Calculations on La3AgSiS7 in P6_3 with hybrid DFT (HSE06) yield a computed smallest direct gap of 3.097 eV.
Calculations on In2GaAlN4 in Cm with GW (G₀W₀@PBE) yield a computed smallest direct gap of 1.429 eV.
With DFT (PBEsol), we obtain for KCuO in I4/mmm a computed smallest direct gap of 1.342 eV.
In experiments on CsBr (Pm-3m), the band gap is 7.3 eV. With GW (G₀W₀@PBE), we obtain for rock-salt CsBr in Fm-3m a computed smallest direct gap of 6.568 eV.
Calculations on Ge8S3Se3Te2 in Pm with DFT (LDA) yield a computed smallest direct gap of 0.323 eV.
Calculations on InGaAl4N6 in Cm (+1.6% (100) biaxial strain, out-of-plane dimension fixed) with DFT (PBEsol) yield a computed smallest direct gap of 2.286 eV.
With PBEsol+D3(BJ), we obtain for InGaSe2 in R3m (under an applied pressure of 6 GPa) a computed smallest direct gap of 0.534 eV.
When HgTe (zincblende, F-43m) is measured, the band gap is 0.0 eV (298 K, zero-gap, direct). With B3LYP, we obtain for wurtzite HgTe in P63mc (started as wurtzite) a computed smallest direct gap of 0.504 eV.